Computed values

PBE predicts that GaAlAsSb in R3m (+1.5% uniaxial strain along [0001], other dimensions held) (remark: doubtful: the gap is so narrow that the bands may be crossed or inverted) has a calculated band gap of 0.12 eV.
PBE predicts that ordered Sn0.5Ge0.5S in R3m, #160 has an elastic Debye temperature of 247.6 K.
PBE predicts that TiPt2NiSi4 in Pm, #6 (uniaxial strain ε = +0.75% along [010]) has a lattice constant a of 5.496 Å, a lattice constant b of 3.536 Å, a lattice constant c of 6.107 Å, a density of 8.524 g/cm³, a mean distance to the nearest neighbour of 2.429 Å and a shortest distance from Pt to its first shell of neighbours of 2.426 Å.
PET-MAD-S 1.6 (machine-learned potential) predicts that ordered Si0.3Ge0.7 in Cm, #8 has a formation energy of 0.00 eV per atom.
rev-vdW-DF2 gives B2NP in P-6m2, #187 an elastic constant C44 of 8.34 GPa and a Poisson's ratio (Hill average) of 0.293.
TPSS gives WRh3 in P63/mmc, #194 (biaxial ε_∥ = +2%, (0001) plane) a density of states within about 0.2 eV of the Fermi level of 0.747 states/eV per atom.
PBEsol gives VBiAl2O6 in R3, #146 (fixed ScBiAl2O6 cell) a net magnetic moment of 0.20 μB per atom.
In experiments on unstrained CsCuBr3 (C2221), the volume is 30.98 Å³/atom (diffraction). r2SCAN predicts that cesium copper tribromide in C2221, #20 (biaxial ε_∥ = -1%, (010) plane) has a volume of 30.9 Å³ per atom.